Sc-Mn-Cu-Cd compound Sc$_2$MnCuCd$_4$ (space group Amm2) by r2SCAN => density of states within about 0.2 eV of the Fermi level 0.543 states/eV per atom, spin polarisation near the Fermi level -11.97 %, largest spin moment on one atom 3.797 μB
In$_3$AlN$_3$P (space group P3m1) by rMS-RPBEl => density of states within about 0.2 eV of the Fermi level 0.086 states/eV per atom
Fe-Co-Ni compound Fe$_3$Co$_2$Ni (space group C2/m), external pressure of 9 GPa by PBEsol => density of states within about 0.2 eV of the Fermi level 1.388 states/eV per atom, spin polarisation near the Fermi level 14.89 %, largest spin moment on one atom 2.247 μB
La-Au-Ag compound La$_4$Au$_3$Ag (space group Pmm2) by vdW-DF2 => density of states within about 0.2 eV of the Fermi level 0.960 states/eV per atom
palladium bismuth arsenide (Pd$_6$BiAs) (space group R-3m), ε_[0001] = +1.5%, uniaxial by MS1 => density of states within about 0.2 eV of the Fermi level 0.631 states/eV per atom
Re-Pd compound RePd$_5$ (space group Cmmm), biaxial ε$_∥$ = -1.2%, (001) plane by optB88-vdW => density of states within about 0.2 eV of the Fermi level 0.961 states/eV per atom
zeta′-Au$_5$Sn by PBEsol+D3 => density of states within about 0.2 eV of the Fermi level 0.279 states/eV per atom
Mo-Ir-Co compound Mo$_2$IrCo (space group P4/mmm) by vdW-DF-cx => density of states within about 0.2 eV of the Fermi level 0.596 states/eV per atom, mean Fermi velocity 5.565 10⁵ m/s
Rh4Ni2In2BC (space group I4/mmm) by PBEsol+SOC => density of states within about 0.2 eV of the Fermi level 0.472 states/eV per atom
SnSi5C2 (space group Pmm2), +5.4% shear strain between [010] and [100] by GFN1-xTB (tight binding) (remark: doubtful: it relaxed to a cell whose proportions differ from the given one's by over 8%) => density of states within about 0.2 eV of the Fermi level 0.406 states/eV per atom, energy relative to the unstrained cell 14.50 meV/atom, shear stress 5.744 GPa
Nb2PdS4 (space group C2/m) by PBEsol => density of states within about 0.2 eV of the Fermi level 0.539 states/eV per atom, shear modulus (Hill average) 45.05 GPa, Young's modulus (Hill average) 118.8 GPa, Poisson's ratio (Hill average) 0.318, longitudinal speed of sound in a polycrystal 5.354 km/s, transverse speed of sound in a polycrystal 2.764 km/s
TiPd3Si5 (space group Imm2) by PBEsol => density of states within about 0.2 eV of the Fermi level 0.407 states/eV per atom
Mg-Pd-Cd compound MgPd$_5$Cd$_2$ (space group I4/mmm) by LDA => density of states within about 0.2 eV of the Fermi level 0.211 states/eV per atom
Mg4Au3Ge (space group R-3m) by r2SCAN => density of states within about 0.2 eV of the Fermi level 0.270 states/eV per atom
Ca2Cu3PdGe2P2 (space group C2), +2.4% biaxial strain in the (001) plane by r2SCAN => density of states within about 0.2 eV of the Fermi level 0.248 states/eV per atom, energy relative to the unstrained cell 8.729 meV/atom, mean in-plane stress, positive in tension 3.595 GPa
V-Rh compound V$_2$Rh (space group I4/mmm) by WC => density of states within about 0.2 eV of the Fermi level 1.507 states/eV per atom, mean Fermi velocity 2.683 10⁵ m/s
Hf4FeCuP2 (space group Pm), +1% uniaxial strain along [001] by PBEsol => density of states within about 0.2 eV of the Fermi level 0.630 states/eV per atom, energy relative to the unstrained cell 0.712 meV/atom, uniaxial stress, positive in tension 1.801 GPa
Pd-Ni-Au-In compound PdNiAuIn (space group Pmmm) by PBEsol+SOC => density of states within about 0.2 eV of the Fermi level 0.275 states/eV per atom
Ru-Rh compound Ru$_3$Rh (space group Pmm2) by LDA => density of states within about 0.2 eV of the Fermi level 0.899 states/eV per atom, mean Fermi velocity 5.056 10⁵ m/s
Pt7In3 (space group C2/m), at 10 GPa by vdW-DF-cx => density of states within about 0.2 eV of the Fermi level 0.532 states/eV per atom
Co-Ga compound Co$_3$Ga (space group Pm-3m), biaxially strained by +2% in the (001) plane, cell otherwise fixed by r2SCAN => density of states within about 0.2 eV of the Fermi level 1.100 states/eV per atom, mean Fermi velocity 2.971 10⁵ m/s, spin polarisation near the Fermi level -66.63 %, largest spin moment on one atom 1.832 μB
iridium carbide (Ir$_2$C) (space group Pnnm) by r2SCAN => density of states within about 0.2 eV of the Fermi level 0.478 states/eV per atom
NbMo2Se4Te2 (space group P3m1) by r2SCAN+D3(BJ) => density of states within about 0.2 eV of the Fermi level 0.237 states/eV per atom, spin polarisation near the Fermi level 2.75 %, largest spin moment on one atom 0.363 μB
cobalt nitride (Co$_4$N) (space group Pm-3m), external pressure of 12 GPa by vdW-DF2 => density of states within about 0.2 eV of the Fermi level 1.436 states/eV per atom, spin polarisation near the Fermi level -78.01 %, largest spin moment on one atom 1.888 μB [experiment: Co4N (Pm-3m): ordered moment = 1.75 μB (film, for Co, 17 K, polarised neutron reflectivity at 0.5 T)]
LaPtGeSi (space group Cmcm) by optB88-vdW => density of states within about 0.2 eV of the Fermi level 0.338 states/eV per atom
Pd3WSe5 (space group R3) by PBEsol => density of states within about 0.2 eV of the Fermi level 0.476 states/eV per atom
SrAlB$_2$O$_6$ (space group R-3), lattice fixed to that of SrInB$_2$O$_6$ by PBEsol (remark: doubtful) => density of states within about 0.2 eV of the Fermi level 0.611 states/eV per atom
SrPd3B (space group Imma) by r2SCAN => density of states within about 0.2 eV of the Fermi level 0.275 states/eV per atom, shear modulus (Hill average) 35.78 GPa, Young's modulus (Hill average) 95.21 GPa, Poisson's ratio (Hill average) 0.330, longitudinal speed of sound in a polycrystal 4.311 km/s, transverse speed of sound in a polycrystal 2.170 km/s
Pt-Zn compound PtZn (space group Pmmn) by PBEsol+SOC => density of states within about 0.2 eV of the Fermi level 0.344 states/eV per atom
VReFe4 (space group F-43m), +1% biaxial strain in the (001) plane by LDA => density of states within about 0.2 eV of the Fermi level 1.314 states/eV per atom, spin polarisation near the Fermi level 27.53 %, largest spin moment on one atom 0.849 μB, magnetocrystalline anisotropy (positive for an easy axis) 0.004 meV/atom, magnetocrystalline anisotropy per volume (positive for an easy axis) 0.051 MJ/m³, orbital moment of the most magnetic element 0.023 μB
Ru-Pd compound RuPd$_5$ (space group C2/m) by LDA => density of states within about 0.2 eV of the Fermi level 1.649 states/eV per atom
manganese sulfide (MnS$_2$) (space group P6$_3$mc), biaxially strained by -3.6% in the (0001) plane, cell otherwise fixed by optB88-vdW => density of states within about 0.2 eV of the Fermi level 0.534 states/eV per atom, spin polarisation near the Fermi level -10.86 %, largest spin moment on one atom 2.573 μB [experiment: unstrained MnS2 (Pa-3): ordered moment = 5 μB (for Mn, 4.2 K)]